Calculated properties

Calculations on gallium tin telluride (Ga2SnTe) (I-42d) with HSE06 yield an energy of formation of -0.20 eV/atom.
With r2SCAN, we obtain for the Cr-Co-Ir compound CrCoIr2 (Pmmn) an energy of formation of -0.14 eV/atom.
With r2SCAN+rVV10, we obtain for ordered Ge0.75Si0.25Te (Pm-3m) an energy of formation of 0.05 eV/atom.
With r2SCAN, we obtain for strontium nickel arsenide (SrNi2As4) (Fddd) an energy of formation of -0.50 eV/atom.
Calculations on sodium niobium sulfide (NaNbS2) (P6_3/mmc) with r2SCAN yield an energy of formation of -1.43 eV/atom.
With r2SCAN, we obtain for scandium magnesium carbide (Sc3MgC4) (Immm) an energy of formation of -0.01 eV/atom.
With r2SCAN, we obtain for manganese iron silicide (Mn3Fe2Si3) (P6_3/mcm) an energy of formation of -0.37 eV/atom.
With HSE06, we obtain for strontium manganese oxide (Sr2Mn2O5) (Pbam) an energy of formation of -2.41 eV/atom.
Calculations on sulvanite-type copper niobium sulfide with r2SCAN+rVV10 yield an energy of formation of -0.69 eV/atom.
When Ti6Ge5 (Ibam) is measured, the formation enthalpy is -771.1 kJ/mol, or -0.7265 eV/atom (powder, 298 K, Knudsen effusion mass spectrometry). With LDA, we obtain for Ti6Ge5 (Ibam) an energy of formation of -0.76 eV/atom.
Calculations on GaPSZn (Pmm2) with r2SCAN yield an energy of formation of -0.67 eV/atom.
With r2SCAN, we obtain for MnZr2Se4 (C2/m) an energy of formation of -1.40 eV/atom.